Computed values

## Ga₃AlB₃N₇ (space group R3m), at 4 GPa
GGA-PBEsol results
minimum optical phonon frequency ω_min at the Γ point (imaginary modes negative): 81.59 1/cm
isotropic average of the lattice thermal conductivity tensor at 300 K: 13.75 W/m·K
c-axis κ_lat at 300 K: 18.08 W/m·K

## Ca₂BiSbO₆ (space group C2/m)
GGA-PBEsol results
bulk modulus: 135 GPa

## Pt₄GaGe (space group P4/mmm)
r²SCAN results
density ρ: 15.59 g/cm³
average nearest-neighbor distance: 2.515 Å
unit cell dimension a: 4.114 Å
unit-cell edge length c: 5.808 Å
average nearest-neighbor distance at the 8-coordinate Ge site: 2.514 Å

## orthorhombic MgSiN₂, +2.25% biaxial strain in the (100) plane
r2SCAN+D4 results
ε(0): 8.7
experimental value: unstrained MgSiN2 (Pna21): static permittivity 9.5 (powder)

## In2GaAlSb4 (space group I-42m)
r2SCAN+rVV10+SOC results
remark: doubtful: it includes the strain energy of another functional's geometry
ΔH_f: -0.20 eV atom⁻¹

## Co2NiSi3 (space group C2/m)
GGA-PBEsol results
d_avg (Si site to first-shell neighbours): 2.538 Å

## Sr₂AgCuS₄ (space group C2/m)
GGA-PBEsol results
remark: without LO-TO splitting
maximum zone-center phonon frequency (no LO-TO splitting): 328 1/cm

## CaBiAlO₄ (space group C2/m)
MACE-MPA-0+D3(BJ) (machine-learned potential) results
cell volume per atom: 15.5 Å3/atom

## In3Al2PAs4 (space group R3m)
GGA-PBEsol results
remark: without LO-TO splitting
maximum zone-center phonon frequency (no LO-TO splitting): 362 1/cm

## InAu₂ZnAl (space group P3m1)
GGA-PBEsol results
ΔH_f: -0.22 eV atom⁻¹

## Cs₂NaAt₃ (space group P3̄m1)
GGA-PBEsol results
cell volume per atom: 50.4 Å3/atom

## SrAg₂In (space group F4̄3m)
rSCAN results
electronic DOS in a window of about ±0.2 eV centered on the Fermi energy: 0.590 states/eV per atom